Cu3TaTe4 [P-43m], (110) surface; HSE06, with the vacuum from r2SCAN+rVV10; IP (HSE06) 4.86 eV; depth of the HSE06 conduction band minimum below the vacuum level 3.11 eV
Cl1 I1 Nb1(100) surface [F4̄3m]; HSE06, with the vacuum from r2SCAN+rVV10; IP (HSE06) 4.68 eV; EA (HSE06, most stable surface) 2.48 eV
Be2AsI [P-3m1], (11-20) surface; HSE06, with the vacuum from r2SCAN+rVV10; IP (HSE06) 4.02 eV; depth of the HSE06 conduction band minimum below the vacuum level 3.31 eV
nordenskiöldine (CaSn(BO₃)₂), (101̄4) surface plane; HSE06, with the vacuum from r2SCAN+rVV10; IP (HSE06) 8.28 eV; depth of the HSE06 conduction band minimum below the vacuum level 2.32 eV
Cl6 Cs1 Sn1 Tl1(111) surface [F4̄3m], against: GaAs; HSE06, with the vacuum from r2SCAN+rVV10; IP (HSE06) 7.93 eV; depth of the HSE06 conduction band minimum below the vacuum level 4.11 eV
GaS (gallium monosulfide) [R3m], (0001) surface plane; HSE06, with the vacuum from r2SCAN+rVV10; IP (HSE06) 5.94 eV; EA (HSE06, most stable surface) 3.76 eV [experiment: GaS (P63/mmc): ionisation energy 6.5 eV (ultraviolet photoemission in ultrahigh vacuum)]
Be3Te2Se [Cmc21], (100) surface; HSE06, with the vacuum from r2SCAN; IP (HSE06) 5.77 eV; depth of the HSE06 conduction band minimum below the vacuum level 2.57 eV
PbGeP2S6 [P21], (10-1) surface; HSE06, with the vacuum from r2SCAN+rVV10; IP (HSE06) 6.26 eV; EA (HSE06, most stable surface) 3.63 eV
InSbO₄ (indium antimonate) [P4̄2₁m], (110) surface plane, against: Si; HSE06, with the vacuum from r2SCAN+rVV10; IP (HSE06) 8.98 eV; depth of the HSE06 conduction band minimum below the vacuum level 6.35 eV
As1 Mg1 Na1(001) surface [P4/nmm]; HSE06, with the vacuum from r2SCAN+rVV10; IP (HSE06) 3.26 eV; depth of the HSE06 conduction band minimum below the vacuum level 1.43 eV
Be2 Se4 Th1(021) surface [C222]; HSE06, with the vacuum from r2SCAN+rVV10; IP (HSE06) 6.14 eV; depth of the HSE06 conduction band minimum below the vacuum level 4.64 eV
Bi1 Cl2 Li1 O1(001) surface [P4/nmm]; HSE06, with the vacuum from r2SCAN+rVV10; IP (HSE06) 7.97 eV; EA (HSE06, most stable surface) 4.26 eV
F6 In1 Sc1(011̄2) surface [R3̄], against: InP; HSE06, with the vacuum from r2SCAN; IP (HSE06) 12.28 eV; depth of the HSE06 conduction band minimum below the vacuum level 3.91 eV
ThNCl [P4/nmm], (001) surface; HSE06, with the vacuum from r2SCAN+rVV10; IP (HSE06) 6.39 eV; EA (HSE06, most stable surface) 2.85 eV
TlAsS2 [P21/c], (100) surface; HSE06, with the vacuum from r2SCAN+rVV10; IP (HSE06) 5.17 eV; EA (HSE06, most stable surface) 2.99 eV
Br6 Cd2 Sr1(0001) surface [R3̄]; HSE06, with the vacuum from r2SCAN+rVV10; IP (HSE06) 8.05 eV; depth of the HSE06 conduction band minimum below the vacuum level 3.85 eV